When hexagonal diamond Si in #194 (-0.5% [0001] uniaxial strain) is calculated with GFN1-xTB (tight binding), the lowest optical phonon at the zone centre (negative if imaginary) is 88.60 cm⁻¹.
We ran GGA-PBEsol on rutile SnO2 in P42/mnm and found that its lowest optical phonon at the zone centre (negative if imaginary) is 103.2 cm⁻¹, its mean lattice thermal conductivity at 300 K is 38.23 W/(m K), its lattice thermal conductivity across the c axis at 300 K is 31.96 W/(m K), its lattice thermal conductivity along the c axis at 300 K is 50.77 W/(m K) and its mean lattice thermal conductivity at 300 K with a single isotope of each element is 40.31 W/(m K). As measured, SnO2 (P42/mnm) has a thermal conductivity of 30.3 W/(m K) (ceramic, 311 K, 98% SnO2, bulk density 6.62 g/cm3), a thermal conductivity of 55 W/(m K) (rutile, in the basal plane) and a thermal conductivity of 98 W/(m K) (along c, 300 K).